DFT results

Experiment gives InGaZnO4 (R-3m) a band gap of 3.5 eV (single crystal).
Q: What does HSE give for InGaZnO4 (IGZO) (space group R3m)?
A: The computed band gap is 3.10 eV.

Task: estimate the HSE06@PBE result for MgCdGa4O8 (space group F-43m).
Answer: computed band gap 3.88 eV

Task: estimate the r²SCANh result for a Sc2AlN3(1 1 0) slab (space group I4/mmm) (4.4 Å film).
Answer: computed band gap 2.24 eV

Q: What does r²SCAN give for a RuC2(1 0 0) slab (space group Pmmn) (6.4 Å film)?
A: The computed band gap is 0.00 eV.

Task: estimate the r²SCAN result for Cs3V2CrF12 (space group Amm2).
Answer: computed band gap 0.34 eV

Q: What does GGA-PBE give for YNbPd (space group I4mm)?
A: The computed band gap is 0.00 eV.

Task: estimate the HSE result for a CuGaSTe(11-20) slab (space group R3m) (7.9 Å film).
Answer: computed band gap 1.61 eV

Q: What does r²SCAN give for PbSi3C3Sn (space group P3m1)?
A: The computed band gap is 0.00 eV.

Task: estimate the HSE result for ScAsSe2Te (space group R3m).
Answer: computed band gap 0.62 eV

Task: estimate the r²SCAN+D3(BJ) result for a sheet of YSbI6 (space group R3) (2 layers).
Answer: computed band gap 2.91 eV

Task: estimate the rVV10 result for a two-dimensional (2D) nanosheet of Ge2SbInS5 (space group P3m1) (1 layer).
Answer: computed band gap 0.93 eV

Q: What does PBE+rVV10L give for a Pb4SnSe3Te2(11-20) slab (space group R3m) (8.9 Å film)?
A: The computed band gap is 0.93 eV.

Measurements on WS2 (2H monolayer, P63/mmc) find an optical gap of 2.02 eV (monolayer, film, 80 K, photoluminescence).
Task: estimate the DFT-LDA result for a two-dimensional (2D) nanosheet of WS2 (tungsten disulphide) (space group P63/mmc) (1 layer).
Answer: computed band gap 1.91 eV

As measured, bulk PbO (tetragonal, P4/nmm) has a band gap of 1.9 eV (indirect).
Task: estimate the RPBE result for a two-dimensional (2D) nanosheet of litharge (lead monoxide) (2 layers).
Answer: computed band gap 2.13 eV

In the lab, HfO2 (phase not stated) shows a band gap of 5.8 eV.
Q: What does GGA-PBE give for HfO2 (hafnium dioxide) (space group Pbca)?
A: The computed band gap is 3.99 eV.

When WSSe (R3m) is measured, the optical gap is 1.77 eV (film, 1 layer, 295 K, micro-photoluminescence peak).
Q: What does HSE06@PBE give for WSSe (space group R3m)?
A: The computed band gap is 1.24 eV.